{"formula": "Pt₃Pa(101̄0) surface", "sg": "P6₃/mmc", "xc": "DFT (r2SCAN)", "work function [eV]": 4.66}
{"formula": "Nb₂TaCuBa₂O₁₀", "sg": "P4/mmm", "xc": "DFT (r2SCAN)", "net magnetic moment [μB/atom]": 0.00}
{"formula": "SrCa2AlO4F", "sg": "I4/mcm", "xc": "a hybrid's calculation of manganese's light (HSE06 ΔSCF on r2SCAN+U's structure, scaled to measurement)", "energy of Mn²⁺'s emission [eV]": 1.98}
{"formula": "Bi4In2S9", "sg": "P-3c1", "xc": "hybrid DFT (HSE06)", "theoretical least direct gap [eV]": 1.26}
{"formula": "In₃Zr₂K", "sg": "I4/mmm", "xc": "r2SCAN+rVV10", "bulk modulus [GPa]": 18}
{"formula": "Zr2Fe3Ni", "sg": "Pmma", "xc": "DFT (r2SCAN)", "mean energy of a set of vacancies [eV]": 2.11}
{"formula": "Bi₄GeSe₇", "sg": "P3̄m1", "xc": "hybrid DFT (HSE06)", "theoretical least direct gap [eV]": 0.90}
{"formula": "InMn₂N", "sg": "Cmcm", "case": "Va_In⁰", "xc": "DFT (r2SCAN)", "change of the net moment by a vacancy [μB]": 0.09}
{"formula": "ZrHf₃CN₃", "sg": "Pm3̄m", "xc": "DFT (r2SCAN)", "shear modulus [GPa]": 185, "Young's modulus [GPa]": 452}
{"formula": "OsSc₂(100) surface", "sg": "Pnma", "xc": "DFT (r2SCAN)", "work function [eV]": 2.94}
{"formula": "CdBa₂TeO₆", "sg": "Fm3̄m", "xc": "DFT (r2SCAN)", "shear modulus [GPa]": 63, "Young's modulus [GPa]": 163}
{"formula": "TaInSr₂O₆", "sg": "P2₁/c", "xc": "r2SCAN with spin-orbit coupling, ΔSCF scaled to measurement", "energy of Bi³⁺'s A band in absorption [eV]": 4.25}
{"formula": "Zn4In3GaAs4Te4", "sg": "Cm", "xc": "r2SCAN+rVV10", "theoretical band gap [eV]": 0.91}
{"formula": "Ta4C3N", "sg": "Pm-3m", "xc": "HSEsol", "theoretical band gap [eV]": 0.00}
{"formula": "In2Ge2O7", "sg": "Fd-3m", "experiment": "In2Ge2O7 (C2/m): band gap 4.43 eV", "xc": "hybrid DFT (HSE06)", "theoretical least direct gap [eV]": 3.09, "theoretical band gap with spin-orbit coupling [eV]": 3.06}
{"formula": "ZrIr2Zn", "sg": "Cmcm", "case": "(010) surface", "xc": "DFT (r2SCAN)", "work function [eV]": 4.50}